Simulation summary

PET-OMat-S (machine-learned potential) predicts that Ge2 N2 O1 (#36) (-3% isotropic strain within the (010) plane) has an atomic volume of 14 A^3/atom. In the lab, unstrained Ge2 N2 O1 (Cmc21) shows a volume of 13.68 Å³/atom (diffraction).

DFT-PBE predicts that ordered ZnGa0.5In1.5O4 (#8) has an atomic volume of 13 A^3/atom.

rev-vdW-DF2 gives carbon dioxide (CO2) (#181) an atomic volume of 8 A^3/atom. When CO2 (Pa-3) is measured, the volume is 14.82 Å³/atom (150 K, diffraction).

DFT (LDA) gives Al1 Cl6 Na2 Tl1 (#123) an atomic volume of 29 A^3/atom.

DFT-PBEsol predicts that cubic double perovskite strontium gallium tantalate has an atomic volume of 12 A^3/atom. Experimentally, Sr2GaTaO6 (I4/m) has a volume of 12.27 Å³/atom (298 K, diffraction).

DFT-PBE gives AuAlAsI (R3m) an atomic volume of 28 A^3/atom.

MACE-MPA-0 (machine-learned potential) gives CdPt3 (Pm-3m) an atomic volume of 16 A^3/atom.

PBE+D3 gives As1 F1 Mg1 Zn1 (#187) an atomic volume of 19 A^3/atom.

PET-OMat-S (machine-learned potential) gives C1 Mo1 W1 (#156) an atomic volume of 13 A^3/atom.

PBE+D3(BJ) gives B3 In1 N4 (#25) an atomic volume of 11 A^3/atom.

PBE+D3 gives Au4 C3 (#166) an atomic volume of 15 A^3/atom.

DFT-PBE gives As1 O4 Sb1 (#52) an atomic volume of 13 A^3/atom. As measured, As1 O4 Sb1 (P21/m) has a volume of 14.65 Å³/atom (diffraction).

DFT-PBEsol gives Ge4 Pb1 Si3 (#25) an atomic volume of 23 A^3/atom.

DFT-PBEsol gives Cd1 Na1 (#59) (-2.4% [100] uniaxial strain) an atomic volume of 24 A^3/atom.

DFT-r2SCAN predicts that ordered W0.5Mo0.5N (#164) (16 GPa) has an atomic volume of 10 A^3/atom.

DFT-PBEsol gives cubic caesium lead bromide an atomic volume of 41 A^3/atom. Measurements on it find a volume of 40.45 Å³/atom (diffraction).

PBE+D3(BJ) predicts that zinc blende boron monophosphide has an atomic volume of 11 A^3/atom. When it is measured, the volume is 11.68 Å³/atom (diffraction).

DFT-r2SCAN gives MoPdGe (P4/nmm) an atomic volume of 16 A^3/atom.

SevenNet-l3i5+D3(BJ) (machine-learned potential) gives Cd4 Pb1 S4 Se1 (#119) an atomic volume of 28 A^3/atom.

SevenNet-0 (machine-learned potential) gives AgScF4 (R-3m) an atomic volume of 14 A^3/atom.

DFT-PBE gives Cd5Se2Te3 (Cm) an atomic volume of 34 A^3/atom.

PBE+D3(BJ) predicts that Nb1 Se2 Te2 W1 (#156) has an atomic volume of 23 A^3/atom.

RPBE predicts that CsCl-type ruthenium monosilicide (#221) (-1% isotropic strain within the (001) plane) has an atomic volume of 13 A^3/atom.

rev-vdW-DF2 gives Mo1 Se1 Te1 (#187) an atomic volume of 23 A^3/atom.

PET-OMat-S (machine-learned potential) predicts that Ba2Ni5Ge4 (C2/m) has an atomic volume of 19 A^3/atom.

DFT-PBE gives N2 Ti1 W1 (#123) an atomic volume of 10 A^3/atom.

r2SCAN+D4 predicts that Mg2 O3 Zn1 (#164) (-1.2% isotropic strain within the (0001) plane) has an atomic volume of 9 A^3/atom.

DFT-PBEsol gives Fe1 S2 Sb1 Te2 (#187) an atomic volume of 21 A^3/atom.

DFT-PBEsol predicts that B4 In2 N1 Sb5 (#156) has an atomic volume of 20 A^3/atom.

DFT (LDA) predicts that C2 Hf1 Ta1 (#164) has an atomic volume of 12 A^3/atom.

PBE+D3(BJ) gives Ga1 Na1 S2 (#187) an atomic volume of 24 A^3/atom.

DFT-PBEsol predicts that ordered Ga0.5Al0.5As (#156) has an atomic volume of 23 A^3/atom.